Computed values

HSE06 gives chalcopyrite MgSnAs2 a volume of 28 Å³ per atom.

r²SCAN predicts that Hf2 In1 Mo1 in P4/mmm, #123 has a volume of 20 Å³ per atom.

r²SCAN gives Y2MgZn3 in P-3m1 a volume of 21 Å³ per atom.

r²SCAN gives Sb3Te2 in P-3m1 a volume of 33 Å³ per atom.

HSE06 predicts that HfSiO4 (hafnium(IV) silicate) in I4_1/amd, #141 has a volume of 11 Å³ per atom. In experiments on it, the volume is 10.73 Å³/atom (diffraction).

r2SCAN+rVV10 predicts that MgCd4TeS4 in I-4 has a volume of 26 Å³ per atom.

r²SCAN gives C3 Hf1 Ta2 in P-3m1, #164 a volume of 12 Å³ per atom.

r²SCAN gives N5 Sr2 W2 in Ima2, #46 a volume of 15 Å³ per atom.

r²SCAN predicts that K1 Sn2 in P6_3/mmc, #194 has a volume of 31 Å³ per atom.

r²SCAN gives In7 Mg2 in C2/m, #12 a volume of 25 Å³ per atom.

r2SCAN+rVV10 predicts that Ga1 Sb1 Sn1 in I4mm, #107 has a volume of 25 Å³ per atom.

r²SCAN predicts that Mo1 Ta2 in I4/mmm, #139 has a volume of 17 Å³ per atom.

r2SCAN+rVV10 predicts that Sb1 Tc2 Ti1 in Fm-3m, #225 has a volume of 16 Å³ per atom.

HSE06 gives Mo1 O7 S1 Zn2 in P2_1, #4 a volume of 16 Å³ per atom.

r2SCAN+rVV10 predicts that B1 Ca3 O3 Sb1 in P6_3/mmc, #194 has a volume of 18 Å³ per atom.

r2SCAN+rVV10 predicts that La4ScTe5 in R-3m has a volume of 32 Å³ per atom.

r²SCAN gives Ag5 Al6 in C2/m, #12 a volume of 16 Å³ per atom.

r²SCAN gives Cd3 O7 Zr2 in Cmc2_1, #36 a volume of 13 Å³ per atom.

HSE06 gives Hg1 Mg1 O2 in R-3m, #166 a volume of 13 Å³ per atom.

r2SCANh predicts that Sc3Ga5O12 in Ia-3d has a volume of 11 Å³ per atom.

HSE06 predicts that CuMg2AlSe4 in I-4 has a volume of 24 Å³ per atom.

r²SCAN predicts that Co3 Fe13 in Pm-3m, #221 has a volume of 11 Å³ per atom.

r²SCAN predicts that Ge1 Ir1 Sc1 in P-62m, #189 has a volume of 16 Å³ per atom.

r2SCAN+rVV10 gives Au1 In1 Te2 in Ibam, #72 a volume of 31 Å³ per atom.

HSE06 predicts that Cd2 Mo1 O7 Se1 in P2_1, #4 has a volume of 17 Å³ per atom.

r²SCAN gives As2 Ca1 Zr1 in R-3m, #166 a volume of 23 Å³ per atom.

r²SCAN gives Gd4Si3 in I-43d a volume of 25 Å³ per atom.

r²SCAN predicts that C2 Ge1 Ta3 in P6_3/mmc, #194 has a volume of 13 Å³ per atom.

r²SCAN gives As5 Ca2 Cu6 in I4/mmm, #139 a volume of 17 Å³ per atom.

r2SCAN+rVV10 gives Be1 Cd1 S2 in Pna2_1, #33 a volume of 19 Å³ per atom.

r²SCAN predicts that Cu7 Zn16 Zr6 in Fm-3m, #225 has a volume of 15 Å³ per atom.

r²SCAN predicts that RbLaF4 in Pnma has a volume of 17 Å³ per atom. Experiment gives RbLaF4 (Pnma) a volume of 16.84 Å³/atom (295 K, diffraction).